First-principles data

## delafossite LaCuO2 (#166)
PET-MAD, harmonic, on a structure that the potential relaxed and DFT didn't results
remark: without LO-TO splitting
highest phonon wavenumber at q = 0 (without LO–TO splitting): 651 cm⁻¹
measured: highest zone-centre phonon 652 cm⁻¹ (3-layer polytype, powder, Raman)

## Na2Ta4O11 (R-3c)
BLYP results
E_f: -2.89 eV atom⁻¹

## Pb4FeSb6S14 (#14)
HSE06+D3 results
remark: D3 may have made this false
volume per atom: 22.9 Å³/atom
measured: volume 23.81 Å³/atom (diffraction)

## ferric oxychloride (#59)
PBE+D3 results
remark: D3 may have made this false
E_f: -1.09 eV atom⁻¹
measured: formation enthalpy -99.1 kcal/mol (298 K)

## cubanite (CuFe2S3) (Pnma)
PBE+D3 results
remark: D3 may have made this false
compression modulus: 69 GPa
measured: bulk modulus 55.3 GPa (orthorhombic cubanite, single crystal, 300 K, single-crystal X-ray compression)

## beta-digallium triselenide, r2SCAN-optimized structure
DD-r²SCANH with spin-orbit coupling results
computed band gap: 2.37 eV
measured: band gap 1.96 eV (β, 300 K, indirect, electroabsorption)

## orthorhombic palladium disulfide
r²SCAN+D4 results
volume per atom: 19.4 Å³/atom
measured: volume 18.99 Å³/atom (diffraction)

## BiCu3S3 (#19)
RPBE results
cell parameter a: 6.882 angstrom
cell parameter along the b axis: 8.379 angstrom
c-axis lattice parameter: 10.415 angstrom
measured: a = 6.716, b = 7.723, c = 10.395 Å (diffraction, on the paper's own axes)

## diamond cubic Si (Fd-3m)
r²SCAN+D3 results
electronic part of the relative permittivity (εel): 11.7
measured: electronic permittivity 11.7 (from n squared)

## monoclinic molybdenum dioxide
r²SCAN+D3 results
cell parameter a: 5.522 angstrom
cell parameter along the b axis: 4.865 angstrom
c-axis lattice parameter: 5.624 angstrom
unit cell parameter beta: 120.21 degrees
measured: a = 4.86, c = 2.79 Å (distorted rutile, rutile-type subcell of distorted form, on the paper's own axes)

## potassium triniobate (#63)
r²SCAN+D4 results
remark: without LO-TO splitting
highest phonon wavenumber at q = 0 (without LO–TO splitting): 997 cm⁻¹

## CsCeCdSe3 (#63)
r2SCAN meta-GGA results
remark: in its own antiferromagnetic order
net magnetic moment μ: 0.00 μB/atom

## CaTa4O11 (#182)
DFT (PBEsol) results
volume per atom: 12.8 Å³/atom
measured: volume 12.81 Å³/atom (diffraction)

## BaSnS2 (#14), geometry from r2SCAN plus rVV10 nonlocal correlation
r²SCANh results
computed band gap: 2.51 eV
measured: band gap 2.4 eV (monoclinic)

## Pd2Ga (#62)
AM05 results
cell parameter a: 5.449 angstrom
cell parameter along the b axis: 4.046 angstrom
c-axis lattice parameter: 7.762 angstrom
measured: a = 5.483, b = 4.056, c = 7.786 Å (295 K, diffraction, on the paper's own axes)

## cesium hexafluorohafnate (#164)
r²SCAN+D3 results
remark: the highest polar mode's
TO phonon frequency at Γ: 472 cm⁻¹

## hP12-WB2 (P63/mmc)
r²SCAN0 results
modulus of elasticity in shear (isotropic): 274 GPa
effective isotropic Young modulus Y: 654 GPa
polycrystalline Poisson's ratio ν: 0.196
elastic stiffness constant C11: 686 GPa
elastic stiffness constant C12: 148 GPa
elastic stiffness constant C13: 185 GPa

## orthorhombic platinum monogermanide
r²SCAN+rVV10 results
E_f: -0.47 eV atom⁻¹
measured: formation enthalpy -91 kJ/mol, or -0.47 eV per atom (by direct synthesis calorimetry)

## titanic chloride (#14)
rVV10 results
cell parameter a: 9.520 angstrom
cell parameter along the b axis: 6.379 angstrom
c-axis lattice parameter: 9.532 angstrom
unit cell parameter beta: 102.12 degrees

## MgCu2-type LuAl2
r2SCAN meta-GGA results
volume per atom: 19.0 Å³/atom

## γ-Ge3N4 (Fd-3m)
DFT (PBEsol) results
volume per atom: 10.0 Å³/atom

## Cs2ZnGe3Se8 (#19)
PBE0 results
E_f: -0.76 eV atom⁻¹

## fergusonite samarium niobate
B3LYP results
volume per atom: 13.5 Å³/atom

## thorium disilicide (#191)
r2SCAN meta-GGA results
c-axis lattice parameter: 4.179 angstrom
measured: a = 4.136, c = 4.126 Å (AlB2 type, high-temperature phase)